Simulation summary

Pb2ZrSnO6 [Pmm2]
functional: r²SCAN
calculated E_g: 2.70 eV

trigonal V₂CdBa₃O₉ [No. 164]
functional: PBE+U
net spin moment: 0.00 Bohr magnetons per atom

fluorite-type CoSi2 [Fm-3m]
functional: GFN1-xTB (tight binding)
average volume per atom: 13.7 Å^3/atom
experimental value: volume 12.87 Å³/atom (diffraction)

rhombohedral AlGaP₂ [No. 160]
functional: GGA-PBEsol
average volume per atom: 20.3 Å^3/atom

tetragonal Nb₂ZrPb₃O₉ [No. 123], +2% (001) biaxial strain, out-of-plane dimension fixed
functional: r²SCAN
remark: doubtful
strain energy: 13.65 meV atom⁻¹

auricupride (Cu₃Au), +2% axial strain in the [001] direction
functional: EAM (force field)
average volume per atom: 13.1 Å^3/atom
experimental value: unstrained Cu3Au (Pm-3m): volume 13.08 Å³/atom (diffraction)

tetragonal strontium lanthanum gallate [No. 107]
functional: RPBE
average volume per atom: 14.2 Å^3/atom

Pd5B [I4/mmm], -1.2% uniaxial strain along [110]
functional: WC
electronic density of states near the Fermi level (within about 0.2 eV): 0.726 states/eV per atom

orthorhombic AlGa₅P₃As₃ [No. 25], +2% axial strain in the [001] direction
functional: GGA-PBE
remark: doubtful
electron effective mass: 0.08 mₑ

trigonal ZnCaO₂ [No. 156]
functional: r²SCAN
enthalpy of formation: -2.24 eV atom⁻¹

Hf2ZrTiO8 [P-42m], +2.4% biaxial strain in the (001) plane
functional: r²SCAN
average volume per atom: 11.0 Å^3/atom

SnHgSTe [R3m]
functional: MACE-MPA-0 (machine-learned potential)
average volume per atom: 35.2 Å^3/atom

α-germanium(II) telluride [No. 160], biaxial ε_∥ = +1.5%, (0001) plane
functional: PET-OMAD-S (machine-learned potential)
lowest optical-branch frequency at the BZ center (negative for an imaginary mode): 48.14 1/cm

orthorhombic Sn₂ZrSr₃O₉ [No. 65]
functional: MACE-MPA-0 (machine-learned potential)
average volume per atom: 14.2 Å^3/atom

orthorhombic CoBaF₄ [No. 36], +1% (001) biaxial strain, out-of-plane dimension fixed
functional: GGA-PBEsol
largest on-site spin moment: 2.680 μB
strain energy: 0.722 meV atom⁻¹
average in-plane normal stress (+ tensile, − compressive): 1.452 GPa
experimental value: unstrained CoBaF4 (Cmc21): ordered moment 3.4 μB (for Co, 4.7 K)

PtGe2 [Pnnm]
functional: r²SCAN
remark: doubtful: it includes the strain energy of another functional's geometry
enthalpy of formation: -0.33 eV atom⁻¹

LiGa2 [P6/mmm]
functional: GGA-PBEsol
lowest optical-branch frequency at the BZ center (negative for an imaginary mode): 64.52 1/cm

monoclinic Mo₂W₂S₅Se₃ [No. 8], +6.75% shear deformation between [001] and [010]
functional: GFN1-xTB (tight binding)
electron effective mass: 0.94 mₑ

hexagonal AlBN₂ [No. 187], at a pressure of 1.5 GPa
functional: PBE+D3(BJ)
calculated direct band gap: 2.206 eV

rhombohedral Co₃IrSi₄ [No. 146]
functional: r²SCAN
second-order elastic constant C44: 106.5 GPa
Hill-averaged Poisson ratio: 0.309
longitudinal wave speed c_L in a polycrystal: 6.678 km s⁻¹
transverse sound velocity v_t of the polycrystalline aggregate: 3.509 km s⁻¹
Θ_D (elastic): 520.6 K

trigonal Pb₂SiGe₃ [No. 156], +3% (0001) biaxial strain, out-of-plane dimension fixed
functional: GGA-PBE
mean nearest-neighbour distance: 2.672 angstrom
d_min(Pb–first shell): 2.761 angstrom
maximum distance from Pb to its first-shell neighbors: 2.799 angstrom

Ni3NCl3 [Pm-3m]
functional: GGA-PBEsol
enthalpy of formation: 0.08 eV atom⁻¹

tetragonal Ga₂PAs [No. 115], +1.5% shear deformation between [110] and [001]
functional: GGA-PBE
remark: doubtful
static ε_r: 15.1

Rb3K3Ag2O2 [P-4m2]
functional: GGA-PBE
average volume per atom: 34.0 Å^3/atom